DFT results

formula & space group & case & method & remark & result & observed \\
\hline
V3WRe5Al & I4/mmm & (118) surface & r2SCAN & - & surface energy 3.50 J/m² & - \\
Au2ScInO4 & R-3m & (10-17) surface & r2SCAN+rVV10 & - & surface energy 1.18 J/m² & - \\
LiAg2GaAl2O6 & R-3m & - & r2SCAN & - & shear modulus 61 GPa; Young's modulus 161 GPa & - \\
ScCrO4 & I41/amd & - & HSE06 & - & volume 11.6 Å³ per atom & - \\
rhombohedral Sc$_{2}$NCl$_{2}$ & R$\bar{3}$m & - & r2SCAN+rVV10 & the magnetic order is undecided & largest atomic moment 0.09 μB; magnetisation 0.06 T; size of the spin polarisation at Fermi level 28 %; lead of parallel spins over the best other order 2 meV per magnetic atom & - \\
Ni4Pd5 & Immm & - & r2SCAN & - & density 10.66 g/cm³; energy above competing phases 30 meV/atom; cohesive energy 4.33 eV/atom; states at Fermi level 0.96 per eV per atom & - \\
rhombohedral SrLaAlGeO$_{6}$ & R3 & - & HSE06 & - & calculated band gap 5.25 eV & - \\
RuReSiO8 & C2221 & - & HSE06 & - & calculated band gap 2.23 eV & - \\
monoclinic Zn$_{2}$Al$_{2}$S$_{5}$ & P2$_{1}$ & P-for-S substitution & r2SCAN, against HSE06's band edges & - & defect's donor level, below the conduction-band bottom 3.69 eV; defect's acceptor level, above the valence-band top 1.93 eV; defect's deepest level, from the nearer band edge 1.93 eV; peak energy of the acceptor's emission 1.77 eV; defect's classical barrier to capture 1.38 eV & - \\
tetragonal La$_{5}$LuSi$_{12}$N$_{22}$ & P4nc & - & PBEsol, at the ground state's structure & - & estimated depth of Ce³⁺'s 5d level below the conduction band 0.75 eV & - \\
orthorhombic HfTi$_{2}$N$_{3}$ & Cmmm & - & r2SCAN & - & calculated band gap 0.00 eV & - \\
cubic Mo$_{6}$N$_{7}$ & Fm$\bar{3}$m & - & r2SCAN & - & net magnetic moment 0.00 μB per atom & - \\
HgIn2Se3S & R-3m & - & r2SCAN+rVV10 & - & formation energy -0.58 eV per atom & - \\
orthorhombic Cu$_{3}$AsS$_{4}$(110) & Pmn2$_{1}$ & - & r2SCAN+rVV10 & - & surface energy 0.43 J/m² & - \\
orthorhombic MgIn$_{2}$S$_{4}$ & Imma & - & HSE06 & - & calculated band gap 2.04 eV & - \\
rhombohedral BaFe$_{8}$Sc$_{15}$S$_{32}$ & R$\bar{3}$m & - & r2SCAN & the magnetic order is undecided & largest atomic moment 3.40 μB; magnetisation 0.00 T; size of the spin polarisation at Fermi level 0.00 %; lead of parallel spins over the best other order -16.1 meV per magnetic atom & - \\
triclinic Ca$_{5}$Zn$_{7}$Mo$_{6}$O$_{30}$ & P1 & - & HSE06 & - & calculated band gap 3.71 eV & - \\
Pb2Sc7N6 & P-6m2 & - & r2SCAN+rVV10 & - & volume 14.1 Å³ per atom & - \\
cubic MgCuAs & F$\bar{4}$3m & - & r2SCAN & - & volume 16.9 Å³ per atom & MgCuAs (P4/nmm): volume 16.31 Å³/atom (diffraction) \\
monoclinic La$_{8}$Gd$_{8}$Al$_{16}$O$_{47}$ & Pm & - & r2SCAN & - & volume 10.8 Å³ per atom & - \\
hexagonal Sc$_{3}$B$_{4}$Cl & P$\bar{6}$m2 & - & r2SCAN & - & net magnetic moment 0.00 μB per atom & - \\
cubic BeRh$_{2}$O$_{4}$ & Fd$\bar{3}$m & - & r2SCAN & - & shear modulus 104 GPa; Young's modulus 270 GPa & - \\
tetragonal Dy$_{2}$Mo$_{3}$O$_{12}$ & P$\bar{4}$2$_{1}$m & - & r2SCAN & - & shear modulus 34 GPa; Young's modulus 88 GPa & - \\
FeNi2Ir2 & R-3m & (01-12) surface & r2SCAN & - & work function 4.96 eV & - \\